We ran SevenNet-0 (machine-learned potential) on GeO2Zn [P3m1] and found that its elastic constant C11 is 94.70 GPa, its elastic constant C12 is 68.60 GPa, its elastic constant C13 is 11.51 GPa, its elastic constant C33 is 69.24 GPa and its elastic constant C44 is -14.59 GPa.
We ran PET-OMat-S (machine-learned potential) on GaN5Sc4 [C2/m] and found that its shear modulus (Hill average) is 123.4 GPa, its Young's modulus (Hill average) is 304.9 GPa, its Poisson's ratio (Hill average) is 0.235, its longitudinal speed of sound in a polycrystal is 8.687 km/s, its transverse speed of sound in a polycrystal is 5.112 km/s and its elastic Debye temperature is 753.1 K.
We ran revPBE on AlIn4N5 [I4/mmm] and found that its formation energy is 0.11 eV/atom.
We ran DFT (r2SCAN) on CdPb3Te4 [P4/mmm] and found that its density is 7.752 g/cm³ and its mean distance to the nearest neighbour is 3.119 Å.
We ran rVV10 on Zr3Se4Te2 [P3m1] and found that its theoretical band gap is 0.00 eV.
When BaGe (Cmcm) is measured, a = 5.057, b = 11.942, c = 4.299 Å (on the paper's own axes). We ran DFT-PBEsol on BaGe [Cmcm] (-1% axial strain in the [001] direction) and found that its lattice constant a is 5.014 Å, its lattice constant b is 12.05 Å, its lattice constant c is 4.205 Å, its density is 5.491 g/cm³, its mean distance to the nearest neighbour is 3.001 Å and its shortest distance from Ge to its first shell of neighbours is 2.607 Å.
We ran DFT-PBEsol on Ag2Co9Cu [Pm] (under +1.5% shear between [100] and [010]) and found that its density of states within about 0.4 eV of the Fermi level is 0.965 states/eV per atom, its spin polarisation near the Fermi level is -60.99 %, its largest spin moment on one atom is 1.681 μB, its energy relative to the unstrained cell is 0.621 meV/atom and its shear stress is 1.131 GPa.
We ran MACE-MPA-0 (machine-learned potential) on Pb2InAsO6 [P4/mmm] and found that its volume is 13.6 Å³/atom.
When W2Ta2Ge3Si5 [Pm] is calculated with DFT (LDA), the density of states within about 0.4 eV of the Fermi level is 0.260 states/eV per atom.
When MgGeO3 [R-3] (on the lattice of MgSiO3) is calculated with DFT (r2SCAN), the electron effective mass is 0.41 m_e.
In the lab, F2Mg (P42/mnm) shows a formation enthalpy of -1121 kJ/mol. We ran DFT-PBE on fluorite F2Mg [Fm-3m] and found that its formation energy is -3.41 eV/atom.
When As3Ga2PSb2 [R3m] is calculated with DFT (r2SCAN), the density of states within about 0.2 eV of the Fermi level is 0.267 states/eV per atom.
Experimentally, unstrained O2Sn (cassiterite, P42/mnm) has a density of 6.95 g/cm³ (single crystal). We ran DFT (LDA) on anatase-type O2Sn (+3% axial strain in the [001] direction) and found that its lattice constant a is 3.942 Å, its lattice constant c is 10.52 Å, its density is 6.126 g/cm³, its mean distance to the nearest neighbour is 2.040 Å, its shortest distance from O to its first shell of neighbours is 2.040 Å and its longest distance from O to its first shell of neighbours is 2.101 Å.
We ran PBE+D3(BJ) on Hf2Se6Ti [R-3] (+2.4% strain along [11-20], no Poisson relaxation) and found that its energy relative to the unstrained cell is 4.161 meV/atom and its uniaxial stress, positive in tension is 2.607 GPa.
When Na3In [Fm-3m] is calculated with PET-OMat-S (machine-learned potential), the formation energy is -0.07 eV/atom.
When O4STi [Cmmm] is calculated with PET-MAD-S 1.6 (machine-learned potential), the lowest optical phonon at the zone centre (negative if imaginary) is -598.8 cm⁻¹.